DFT results

HfVW2 (No. 216)
functional: HSEsol
cell volume per atom: 15.9 Å^3/atom

Ru7Cu (No. 225)
functional: GFN1-xTB (tight binding)
cell volume per atom: 14.1 Å^3/atom

Rb5CuO2Te (No. 123)
functional: HISS
cell volume per atom: 32.6 Å^3/atom

NaCl-type SnS
functional: PET-OMAD-S (machine-learned potential)
cell volume per atom: 23.6 Å^3/atom
lab value: volume 24.39 Å³/atom (diffraction)

Ta2NbWSe6 (No. 146)
functional: r²SCAN
remark: doubtful: it relaxed to a cell whose proportions differ from the given one's by over 8%
cell volume per atom: 20.6 Å^3/atom

AuSn2Sb (R-3m), +2% biaxial strain in the (0001) plane
functional: r²SCAN
cell volume per atom: 26.1 Å^3/atom

Mg6ZrSn (Amm2)
functional: r²SCAN
cell volume per atom: 22.2 Å^3/atom

In3GaN3Sb (No. 25)
functional: r2SCAN+SOC
cell volume per atom: 17.7 Å^3/atom

Nb8AsP7 (No. 35), -0.8% equibiaxial strain in (010)
functional: HSE
cell volume per atom: 15.7 Å^3/atom

Ba2InAl3 (No. 8)
functional: HSE
cell volume per atom: 28.4 Å^3/atom

HfSnS4 (No. 30)
functional: rSCAN
cell volume per atom: 22.1 Å^3/atom

InSb3STe2Se3 (Cm)
functional: rVV10
cell volume per atom: 29.4 Å^3/atom